First-principles data

Within DFT (PBEsol), ZrNbTa2Si4 [No. 47] is found to have a formation enthalpy of -0.39 eV/atom.

Within PET-OMAD-S (machine-learned potential), orthorhombic NiSi [No. 62] (at 5 GPa) is found to have a minimum optical phonon frequency ω_min at the Γ point (imaginary modes negative) of 160.7 cm-1.

CuCl2 [No. 166] was studied in DFT-LDA, where its magnetization M equals 0.00 μB/atom.

A sheet of SnPtS3Se (+6% uniaxial strain along a shortest lattice vector) was studied in DFT (PBE), where its in-plane transverse strain equals -1.126 %.

Within MACE-MPA-0 (machine-learned potential), norsethite BaMgC2O6 [No. 166] (started as R-3m) is found to have a formation enthalpy of -2.33 eV/atom. When it is measured, the formation enthalpy is -2351 kJ/mol (powder, 298.15 K, temperature dependence of the solubility product).

Within DFT (PBEsol), NbIr [No. 51] is found to have a formation enthalpy of -0.50 eV/atom.

Pt4Zn3Ge3 [No. 10] was studied in PET-OMAD-S (machine-learned potential), where its polycrystalline shear modulus in the Voigt-Reuss-Hill approximation equals 40.94 GPa and its polycrystalline Young's modulus (Hill) equals 112.2 GPa.

Within HSE06@PBE, ordered W0.75Mo0.25O3 [No. 75] is found to have a computed energy gap of 2.35 eV.

Within PBE+D4, Au2Cu [No. 194] is found to have a formation enthalpy of 0.02 eV/atom.

Within hybrid DFT (HSE06), SrCaTi2O6 [No. 38] is found to have a computed energy gap of 3.60 eV.

Within DFT (PBEsol), CoCu2Al2 [No. 160] is found to have a computed energy gap of 0.00 eV.

GeReSe4 [No. 156] (at 0.5 GPa) was studied in DFT (PBE), where its magnetization M equals 0.12 μB/atom.

Pb9TiO11 [No. 75] (-1.5% biaxial strain in the (001) plane) was studied in DFT-LDA, where its electron band mass equals 0.50 mₑ.

Within DFT (PBE), Sr2HfTaO6 [No. 12] is found to have a volume of 13.7 Å³ per atom.

ordered Mg3P0.5As1.5 [No. 166] was studied in DFT (PBE), where its formation enthalpy equals -0.44 eV/atom.

ordered Ga0.5Al0.5N [No. 156] (-2% biaxial strain in the (0001) plane) was studied in DFT (PBEsol), where its minimum optical phonon frequency ω_min at the Γ point (imaginary modes negative) equals 176.0 cm-1.